When CrSCl in Pmma (transition: Néel) is calculated with r2SCAN+rVV10 fit to orders, the paramagnetic Curie temperature θp by total-energy mapping of magnetic orders is -509 K, the magnon bandwidth from energy mapping is 141 meV and the magnon speed from a fit to the energies of magnetic configurations is 38.0 km s⁻¹.
We ran r²SCAN on BaTaS₃ in P6₃/mmc and found that its mean atomic volume is 23.7 Å³/atom. In experiments on it, the volume is 23.31 Å³/atom (diffraction).
When CsFeOSe in P4₁ is calculated with r²SCAN, the calculated direct gap Eg^dir is 1.83 eV.
When MnRuO₄ in I4₁md is calculated with r2SCAN+U, the E_f is -1.57 eV per atom.